Calculated properties

C in Fd-3m / PBE0@PBE / theoretical energy band gap 5.93 eV; vs lab value: band gap 5.3 eV (diamond, 0 K)
Pb2AlNbO6 in P4/mmm / PBE / theoretical energy band gap 0.66 eV
InI (indium(I) iodide), sheet / HSE06 / theoretical energy band gap 2.79 eV
PtTe2 (platinum ditelluride) in P-3m1, +3% uniaxial strain along [0001], other dimensions held / rev-vdW-DF2 / theoretical energy band gap 0.00 eV; vs lab value: PtTe2 (layered 1T, P-3m1): band gap 0.5 eV (monolayer, scanning tunneling spectroscopy)
NaAgSc2Te4 in P4/mmm / PBEsol / theoretical energy band gap 0.00 eV
InAlP2 in P3m1 / PBE0@PBE / theoretical energy band gap 2.81 eV; vs lab value: Al0.5In0.5P (alloy, F-43m): smallest direct gap 2.61 eV (film, 6e+17 carriers per cm³, p-type cladding layer in laser structure, photoreflectance)
MgSiN2 (magnesium silicon nitride) in R3m, on the lattice of MgGeN2 / PBE / theoretical energy band gap 0.91 eV; vs lab value: unstrained MgSiN2 (Pna21): band gap 5.6 eV (X-ray emission and absorption)
HfSi3O8 in C2 / PBEsol+U / theoretical energy band gap 5.40 eV
MgSnO2 in Pm / HSE06 / theoretical energy band gap 2.83 eV
chalcopyrite copper gallium disulfide / rSCAN / theoretical energy band gap 1.18 eV; vs lab value: band gap 2.43 eV (chalcopyrite, direct)
NbReSSe3 in P3m1 / LDA+SOC / theoretical energy band gap 0.00 eV
Pd3IrPt2Ge3 in Pm, -3% biaxial strain in the (010) plane / r2SCAN / theoretical energy band gap 0.00 eV
InGaO3 II, -4.5% biaxial strain in the (11-20) plane / HSE06@PBE / theoretical energy band gap 3.56 eV; vs lab value: unstrained InGaO3 (β-Ga2O3 type, C2/m): band gap 3.3 eV (approximate)
cubic strontium hafnate / GW (G₀W₀@PBE) / theoretical energy band gap 5.52 eV; vs lab value: band gap 6.1 eV (cubic perovskite)
Ga (gallium) in Cmce, -0.5% biaxial strain in the (100) plane / PBE / theoretical energy band gap 0.00 eV; vs lab value: unstrained Ga (Cmce): band gap 0 eV (a metal, no gap)
cubic PTO in Pm-3m / GW (G₀W₀@PBE) / theoretical energy band gap 3.05 eV
ordered Ge0.25Si0.75 in Imm2, +1.5% biaxial strain in the (010) plane, other dimensions held / PBE0@PBE / theoretical energy band gap 1.49 eV
BaSrTi2O6 in Pmm2, +2.4% uniaxial strain along [001] / HSE06 / theoretical energy band gap 3.61 eV; vs lab value: BaSrTi2O6 (alloy, Pm-3m): band gap 3.46 eV (film, optical absorption edge)
CrTaN2 in P4/mmm, spins alternating (110) planes / PBE / theoretical energy band gap 0.00 eV
BiTaC2 in P63mc / PBE+D3(BJ) / theoretical energy band gap 0.00 eV
Mg3S2Se in P-3m1, -1% biaxial strain in the (11-20) plane / GW (G₀W₀@PBE) / theoretical energy band gap 3.23 eV
BiSb3Te6 in Cm, +2% biaxial strain in the (001) plane, other dimensions held / PBE+D3(BJ) / theoretical energy band gap 0.00 eV; vs lab value: unstrained BiSb3Te6 (alloy, R-3m): band gap 0.17 eV (FTIR absorption edge)
ScSbSeTe2, sheet / GLLB-SC / theoretical energy band gap 1.75 eV
HgGe2SnTe5 in P3m1 / optB88-vdW / theoretical energy band gap 0.00 eV
ordered Ga0.5Al0.5As in P3m1 / GW (G₀W₀@PBEsol) / theoretical energy band gap 1.48 eV
ordered GaTe0.5Se0.5 in P-6m2, P-6m2 order with 5% unlike pairs / PBE+D4 / theoretical energy band gap 0.34 eV; vs lab value: GaTe0.5Se0.5 (alloy, monoclinic, C2/m): band gap 1.8 eV (nanostructure, photoluminescence)
ScInAl2N4 in P2/m / rev-vdW-DF2 / theoretical energy band gap 1.85 eV
LiInS2 (lithium indium sulfide) in P3m1 / HSE06 / theoretical energy band gap 1.55 eV; vs lab value: LiInS2 (Pna21): band gap 3.56 eV (295 K, optical transmittance)
AlGaO3 in R3c / PBE / theoretical energy band gap 3.64 eV; vs lab value: AlGaO3 (alloy, R-3c): band gap 6.45 eV (film, XPS energy-loss onset)
MgRuAs2 in R3m, on the lattice of MgRuP2 / PBE / theoretical energy band gap 0.00 eV
ordered In0.2Ga0.8P in Imm2, +1.5% uniaxial strain along [100] / WC / theoretical energy band gap 1.11 eV
MgTe (magnesium telluride) in P63mc, at 3 GPa / HSE06@PBE / theoretical energy band gap 3.48 eV; vs lab value: MgTe (F-43m) at ambient pressure: band gap 3.5 eV (quoted in the Experimental column of Table 1)